DFT results

| crystal | symmetry | case | measured | theory | theoretical smallest direct gap [eV] |
|---|---|---|---|---|---|
| BiNbO4 | Cmc21 | biaxially strained by +1% in the (001) plane | BiNbO4 (P-1): optical gap 3.36 eV (at an unstated temperature, by diffuse reflectance, on a polycrystal) | GGA-PBEsol | 2.757 |